Within HSE12s, A15 Ta is found to have a calculated VBM–CBM gap of 0.00 eV. As measured, Ta (phase not stated) has a band gap of 0 eV (a metal, no gap). Within OFR2, In3AgAs2Te2 (space group No. 115) (sheared by +1.5% between the [001] and [100] axes) is found to have a calculated VBM–CBM gap of 0.00 eV. NpSn3 (space group P4/mmm) (+1.5% biaxial strain in the (100) plane, other dimensions held) was studied in HISS, where its calculated VBM–CBM gap equals 0.00 eV. Measurements on unstrained NpSn3 (Pm-3m) find a band gap of 0 eV (a metal, no gap). Within DFT (r2SCAN), VNbO5 (space group No. 9) (uniaxial strain ε = +3% along [010]) is found to have a calculated VBM–CBM gap of 2.38 eV. CsBrF2 (space group R-3m) was studied in RS-DDH, where its calculated VBM–CBM gap equals 7.50 eV. CoRh2Pd2 (space group I4/mmm) was studied in PBEsol+DMFT, where its calculated VBM–CBM gap equals 0.00 eV. Within HSE06+D3, C12H7NO3 (space group No. 2) (at 2 GPa) is found to have a calculated VBM–CBM gap of 2.75 eV. Within r2SCAN+D3(BJ), W2VS3Se3 (space group Cm) (-3% biaxial strain in the (100) plane) is found to have a calculated VBM–CBM gap of 0.00 eV. Ga4Sc2Hf (space group No. 71) was studied in DFT-PBEsol, where its calculated VBM–CBM gap equals 0.00 eV. Hg2MgS3 (space group No. 9) was studied in r2SCAN0, where its calculated VBM–CBM gap equals 2.44 eV. Cu3AsS4 (space group P-43m) (+3% uniaxial strain along [001]) was studied in hybrid DFT (HSE06), where its calculated VBM–CBM gap equals 0.00 eV. In experiments on unstrained Cu3AsS4 (Pmn21), the band gap is 1.28 eV (powder, diffuse reflectance absorption edge). Within DFT (r2SCAN), MnPtIr2 (space group No. 47) is found to have a calculated VBM–CBM gap of 0.00 eV.